Computed values

* Mg3Y2P4 (P-43m): MACE-MPA-0 (machine-learned potential) longitudinal wave speed cL in a polycrystal 5.550 km/s, aggregate shear-wave velocity VS 2.405 km/s, ΘD (elastic) 271.6 K
* Sn3GeSi2N8 (Pm), (100) in-plane biaxial strain of -1%: DFT (LDA) calculated energy gap 1.26 eV
* HfMoCSi (R3m): PET-MAD-S 1.6 (machine-learned potential) C44 97.26 GPa, Poisson's ratio νH in the Hill approximation 0.296, longitudinal wave speed cL in a polycrystal 5.836 km/s, aggregate shear-wave velocity VS 3.143 km/s, ΘD (elastic) 432.6 K
* tetragonal barium titanate, under 8 GPa pressure: PET-OMAD-S+D3(BJ) (machine-learned potential) (remark: doubtful) V/N 11.8 Å3/atom [lab value: BaTiO3 (P4mm) at ambient pressure: volume = 12.86 Å³/atom (diffraction)]
* Ga2NAs (P3m1), ε_biax = +1% in the (10-10) plane, all other strains zero: PBE+D3 DOS near EF (about ±0.2 eV) 0.151 states/eV per atom, average Fermi velocity 3.879 10⁵ m/s, total energy per atom referenced to zero strain 2.341 meV per atom, mean in-plane stress (negative in compression) 2.059 GPa
* indium monosulfide (P6_3/mmc): DFT (r2SCAN) DOS near EF (about ±0.2 eV) 0.318 states/eV per atom
* VZr2TaSi4 (Pmm2): PET-OMat-S (machine-learned potential) V/N 16.7 Å3/atom
* Li7Sn2 (Cmmm): DFT-PBE ΘD (elastic) 358.7 K
* GaInN2 (P-4m2): DFT-PBEsol ρ 6.627 g/cm^3, average nearest-neighbor distance ⟨dNN⟩ 2.014 angstrom, a-axis lattice constant 3.337 angstrom, c-axis length 4.785 angstrom, ⟨dNN⟩ (In site, 4-fold coordination) 2.140 angstrom
* ScInN2 (R-3m), at 12 GPa: DFT-PBEsol V/N 11.2 Å3/atom
* delafossite ScCuO2 (R-3m): PBEsol+D3(BJ)-ATM V/N 12.3 Å3/atom [lab value: volume = 12.75 Å³/atom (diffraction)]
* RuIrSi4 (R-3m), (0001) in-plane biaxial strain of +0.5%: DFT-PBE V/N 15.5 Å3/atom
* TiVO4 (Cm), +3% uniaxial strain along [010]: DFT-PBE net spin moment 0.17 μB per atom
* In4Ga3BN8 (Pm): DFT-PBEsol electron effective mass 0.08 m₀
* Zr2Si3C2Ge3 (R3m): DFT (r2SCAN) formation energy from the elements 0.17 eV/atom
* CaCoF4 (Cmmm): DFT-PBEsol ρ 3.592 g/cm^3, average nearest-neighbor distance ⟨dNN⟩ 2.060 angstrom, a-axis lattice constant 6.867 angstrom, length of lattice vector b 6.989 angstrom, c-axis length 3.371 angstrom, ⟨dNN⟩ (Ca site, 6-fold coordination) 2.232 angstrom
* BP (P63mc), at 10 GPa: DFT-PBE static relative permittivity 9.3 [lab value: BP (zincblende, F-43m) at ambient pressure: static permittivity = 11 (300 K)]
* AuSbZr2O6 (P4/mmm): HSE03 (remark: doubtful: the step to a band edge, which was taken from another method's bands, may not hold here) calculated energy gap 0.56 eV
* Nb4N5 (I4/m), (100) in-plane biaxial strain of -1.5%: DFT-PBE DOS near EF (about ±0.2 eV) 0.214 states/eV per atom, total energy per atom referenced to zero strain 11.15 meV per atom, mean in-plane stress (negative in compression) -10.54 GPa
* Hf2ZrTiO8 (I-4), (100) in-plane biaxial strain of +2.4%: DFT-PBEsol total energy per atom referenced to zero strain 9.490 meV per atom, mean in-plane stress (negative in compression) 6.184 GPa
* kesterite CZTSe, (100) in-plane biaxial strain of +3%: DFT-PBEsol total energy per atom referenced to zero strain 8.202 meV per atom, mean in-plane stress (negative in compression) 1.948 GPa
* Si2GeSn (P3m1): DFT-PBE a-axis lattice constant 4.113 angstrom, c-axis length 6.796 angstrom, ρ 4.128 g/cm^3, average nearest-neighbor distance ⟨dNN⟩ 2.484 angstrom, shortest Ge–neighbor distance in the first coordination shell 2.439 angstrom, d_max from Ge to its first coordination shell 2.493 angstrom
* WCu5 (P6_322): CHGNet 0.3.0 (machine-learned potential) V/N 12.6 Å3/atom
* bismuth niobate (I-4m2), under 5 GPa pressure: DFT-PBE V/N 15.6 Å3/atom [lab value: BiNbO4 (P-1) at ambient pressure: volume = 13.55 Å³/atom (diffraction)]
* cubic aluminum phosphide: DFT-PBEsol bulk modulus B 87 GPa [lab value: bulk modulus = 95 GPa]
* purple plague (AuAl2) (Fm-3m), +0.8% uniaxial strain along [001]: PBE+D3(BJ) DOS near EF (about ±0.2 eV) 0.302 states/eV per atom, average Fermi velocity 10.91 10⁵ m/s, total energy per atom referenced to zero strain 0.222 meV per atom, uniaxial stress σ (positive in tension) 0.527 GPa
* KLaTi2O6 (P4/mmm): SevenNet-l3i5 (machine-learned potential) V/N 12.2 Å3/atom
* lanthanum diantimonide (Cmcm), (001) in-plane biaxial strain of -1%: DFT-PBEsol V/N 28.1 Å3/atom
* Co3CdN (Pm-3m): WC DOS near EF (about ±0.2 eV) 0.906 states/eV per atom, spin polarization near the Fermi level -42.84 %, maximum local spin moment 1.008 μ_B
* TaVO5 (Pm): DFT-PBE calculated direct gap Eg,dir 1.339 eV
* cadmium fluoride (P4_2/mnm): revPBE lowest zone-centre optic mode frequency (negative when imaginary) -30.12 cm-1
* NaSb (P2_1/c), (100) in-plane biaxial strain of -2.4%: DFT-PBEsol electron effective mass 0.25 m₀